First-principles data

* SbNiS3 (C2/m): optB86b-vdW (remark: doubtful: it includes the strain energy of another functional's geometry) formation energy -0.2 eV/atom
* zinc-blende InAs (F-43m), +1% biaxial strain in the (001) plane: GFN1-xTB (tight binding) (remark: without LO-TO splitting) highest zone-center phonon frequency 226 cm-1; vs lab value: unstrained InAs (F-43m): highest zone-centre phonon = 215 cm⁻¹ (polycrystal, far-infrared reflectivity)
* Ba2Mn3As2O2 (I-4m2): r2SCAN (remark: doubtful) spin polarisation near the Fermi level -51.83 %
* Sn3PbSe2Te2 (I4/mmm), +1.5% biaxial strain in the (001) plane: optB88-vdW energy relative to the unstrained cell 5.201 meV/atom, mean in-plane stress, positive in tension 1.710 GPa
* Sr2TiRuO6 (strontium titanium ruthenium oxide) (P4/mbm), +2% biaxial strain in the (001) plane, other dimensions held: SevenNet-l3i5 (machine-learned potential) energy relative to the unstrained cell 10.44 meV/atom, mean in-plane stress, positive in tension 6.516 GPa
* PZT 50/50 (P4mm), -3% biaxial strain in the (001) plane: HSE06 (remark: doubtful: the step to a band edge, which was taken from another method's bands, may not hold here) computed band gap 3.8 eV
* Al3Ga3N4As2 (Amm2), at 5 GPa: PET-OMAD-S (machine-learned potential) volume 14 Å³/atom
* pyrochlore cadmium pyroantimonate, -3% biaxial strain in the (001) plane: HSE06@PBE computed band gap 2.1 eV
* cesium manganese chloride (R-3m): PBEsol (remark: not the ground state) net magnetic moment 1.0 μB/atom
* ZrGe2S2O4 (P1): HSE06@PBE computed smallest direct gap 3.784 eV
* intermetallic Co4Ni3Cu (Pmmm): LDA net magnetic moment 1.0 μB/atom
* PtCu2Al3 (Fmm2): MACE-MPA-0 (machine-learned potential) volume 14 Å³/atom